Computed values

| crystal | symmetry | case | expt. | method | remark | result |
|---|---|---|---|---|---|---|
| Cu₃In | Immm | - | - | HSEsol | - | density of states within about 0.4 eV of the Fermi level 0.213 states/eV per atom |
| TiCoSi | P6̄2m | bismuth on the cobalt site (BiCo), 1 in 9 | - | mBEEF | - | density of states within about 0.4 eV of the Fermi level 0.630 states/eV per atom |
| inverse perovskite Ba₃GeO | Pnma | (001) facet, 11.2 Å film | Ba3GeO (Pnma): optical gap 0.58 eV (at an unstated temperature, by diffuse reflectance, on a polycrystal) | r²SCAN | - | calculated band gap 0.21 eV |
| Ag₂In | - | thin film exposing the (101) face, about 8 Å thick ({610} on the underlying cubic axes), with Au for the outermost In | - | HSE | - | work function 4.29 eV |
| MoBiO₄ | Pnc2 | (010) facet, 8.1 Å film | - | LDA | - | largest spin moment on one atom 2.415 μB |
| SrAg₆Zn₆ | C2/m | neutral vacant zinc site (VZn) (site 1 of 2), 26-atom cell | - | GGA-PBEsol | - | density of states within about 0.4 eV of the Fermi level 0.338 states/eV per atom |
| W₂Co₃Pt₄ | C2/m | (100) facet, 12.1 Å film | - | GGA-PBEsol | - | mean distance to the nearest neighbour 2.518 Å; distance between the film's outermost nuclei 10.64 Å; shortest distance between two atoms 2.419 Å |
| Sn₂HgBi₂ | P4/mbm | (100) facet, 12.9 Å film | - | vdW-DF-cx | - | density of states within about 0.2 eV of the Fermi level 0.373 states/eV per atom |
| PbCdSTe | R3m | - | - | HSE06@PBE | - | calculated band gap 0.68 eV |
| FeCr2S4 | C2/m | - | FeCr2S4 (Fd-3m): volume 17.85 Å³/atom (diffraction) | CHGNet 0.3.0 (machine-learned potential) | - | volume 13.6 Å³ per atom |
| HgS | P42/mnm | neutral S vacancy, 32-atom cell, Hg-rich | - | LDA | doubtful: it includes the strain energy of another functional's geometry | formation energy 1.61 eV |
| VRh₃ | Pm3̄m | antimony on the rhodium site (Sb_Rh), 1 in 24 | - | PET-MAD-S 1.6 (machine-learned potential) | - | substitution energy 0.64 eV |
| YRuP | P6̄2m | neutral hydrogen in an interstitial position (Hᵢ), 27-atom cell | - | GGA-PBEsol | - | density of states within about 0.4 eV of the Fermi level 0.353 states/eV per atom |
| ordered Ga₀.₁₂₅Al₀.₈₇₅P₀.₈₇₅As₀.₁₂₅ | Cm | tin on the aluminum site (SnAl) (site 1 of 7), 1 in 14 | - | GGA-PBEsol | - | substitution energy 1.84 eV |
| BaSr2FeO5 | - | (010) film, about 12 Å thick (on the ordered crystal's own axes), with Se for the outermost O | - | GGA-PBEsol | - | net magnetic moment 0.43 μB per atom |
| SnGe7S2Se4Te2 | I4mm | - | - | LDA | doubtful: it includes the strain energy of another functional's geometry | energy of mixing from Sn4SSe2Te and Ge4SSe2Te in the P4mm structure -2.382 meV/atom |
| AuCuIn | I4mm | (100) facet, 8.5 Å film | - | SevenNet-l3i5 (machine-learned potential) | - | surface energy 0.81 J/m² |
| YScTa₂Ir₄Sb₄ | Pm | - | - | HSE | - | calculated band gap 1.39 eV |
| GeSe₂ | I4̄2d | chromium on the germanium site (CrGe), 1 in 10 | - | r²SCAN+rVV10 | - | net spin moment of the cell 2 μB; largest spin moment on one atom 2.222 μB |
| Sr₂PtI | P2₁/m | - | - | MACE-MPA-0 (machine-learned potential) | - | lowest optical phonon at the zone centre (negative if imaginary) 35.90 cm⁻¹ |
| PbSO | P2₁3 | - | - | SevenNet-0 (machine-learned potential) | - | bulk modulus 64 GPa |
| Ta4Ru5Zn | P4/mmm | (110) surface, 8.9 Å film | - | HSE | doubtful: it includes the strain energy of another functional's geometry | surface energy 2.25 J/m² |
| Sr2P | Fd-3m | - | - | MACE-MPA-0 (machine-learned potential) | - | formation energy -0.86 eV per atom |
| LaY₅C₃Se₃ | Cm | - | - | vdW-DF3-opt1 | - | calculated band gap 0.00 eV |